Simulation summary

Task: estimate the MS2 result for orthorhombic Au₂V (space group #63).
Answer: ΔEf -0.20 eV per atom

In the lab, YB6 (Pm-3m) shows a = 4.101 Å (CaB6 type).
Task: estimate the revPBE+D3 result for cubic YB₆ (space group #221).
Answer: a 4.059 Å

Experimentally, LaTe (Fm-3m) has a = 6.422 Å (diffraction).
Q: What does BEEF-vdW give for rock salt LaTe?
A: The a is 6.522 Å.

Q: What does GGA-PBEsol give for orthorhombic KH₃Se₂O₆ (space group #60)?
A: The atomic volume is 13.2 Å³ per atom.

In experiments on SnMnNi2 (Fm-3m), the formation enthalpy is -0.308 eV per atom (give or take 0.03, by high-temperature direct reaction calorimetry).
Task: estimate the HSE06 result for full-Heusler SnMnNi₂.
Answer: ΔEf -0.33 eV per atom

As measured, ThSi2 (P6/mmm) has a = 4.136, c = 4.126 Å (X-ray diffraction).
Task: estimate the BEEF-vdW result for ThSi2 (space group P6/mmm).
Answer: a 4.116 Å and c-axis length 4.166 Å

Experiment gives PtSc (Pm-3m) a = 3.268 Å.
Q: What does HSE06+D3 give for B2 PtSc (space group #221)?
A: The a is 3.231 Å.

Q: What does r²SCAN+D3 give for monoclinic Yb₃K₆P₅S₂₀ (space group #15)?
A: The atomic volume is 27.5 Å³ per atom.

Q: What does r²SCAN+D3 give for 6H-perovskite MgBa₃Sb₂O₉?
A: The theoretical Eg^dir is 3.89 eV.

Task: estimate the HISS result for tetragonal SnZnCu₂S₄ (space group #82) (r2SCAN-optimized structure).
Answer: theoretical Eg^dir 1.81 eV

Q: What does rVV10 give for cubic Laves phase Al₂Ce?
A: The net magnetization is 0.30 μB per atom.

Q: What does LAK give for cubic perovskite MnTlCl₃ (space group #221)?
A: The atomic volume is 25.9 Å³ per atom.

When SrF2 (Fm-3m) is measured, the zone-centre LO phonon is 381 cm⁻¹ (fluorite, 298 K).
Q: What does r²SCAN+D4 give for cubic SrF₂?
A: The highest Γ-point phonon frequency including LO-TO splitting is 390 1/cm and the LO phonon frequency at Γ is 390 1/cm.

Task: estimate the r²SCAN+D4 result for rutile ZnF₂ (remark: the highest of several in any direction).
Answer: LO phonon frequency at Γ 512 1/cm

Task: estimate the revPBE result for hexagonal Ti₃GeC₂ (space group #194).
Answer: atomic volume 12.6 Å³ per atom

As measured, GaF3 (R-3c) has a formation enthalpy of -1163 kJ/mol (298 K).
Q: What does vdW-DF-cx give for α-GaF₃?
A: The ΔEf is -2.65 eV per atom.

In experiments on In2Te3 (F-43m), the formation enthalpy is -47 kcal/mol (298 K).
Q: What does PET-MAD (a learned potential that was trained on r²SCAN), at its own relaxed structure and not DFT's give for orthorhombic In₂Te₃ (space group #44)?
A: The ΔEf is -0.46 eV per atom.

Measurements on Y3Sc2Al3O12 (Ia-3d) find a band gap of 6.0 eV (garnet, 298 K).
Task: estimate the HSE06 result for Y3Sc2Al3O12 (space group Ia-3d) (on the r2SCAN structure).
Answer: theoretical energy gap 6.11 eV

As measured, SbSI (Pnma) has a smallest direct gap of 1.88 eV (paraelectric, along c, 298 K, E parallel to c, absorption edge).
Q: What does r²SCANh give for paraelectric SbSI (space group #62) (r2SCAN+rVV10 optimized structure)?
A: The theoretical Eg^dir is 2.46 eV.

Task: estimate the revPBE result for AlScO₃ perovskite (space group #62).
Answer: elastic stiffness constant C33 364 GPa, elastic stiffness constant C44 106 GPa and elastic stiffness constant C66 140 GPa

Q: What does LDA give for triclinic Mo₁₀Ag₆O₃₃ (space group #2) (remark: it relaxed far from the starting structure)?
A: The clamped-ion dielectric permittivity ε(∞) is 6.25.

Q: What does vdW-DF2 give for chalcocyanite (CuSO₄)?
A: The theoretical energy gap is 0.47 eV.

Experiment gives Fe2P (P-62m) a formation enthalpy of -39 kcal/mol, or -0.564 eV/atom (298 K).
Task: estimate the vdW-DF2 result for hexagonal Fe₂P.
Answer: ΔEf -0.18 eV per atom

Q: What does RPA give for cubic CoS₂ (space group #205) (r2SCAN-optimized structure)?
A: The cohesive energy is 3.63 eV per atom.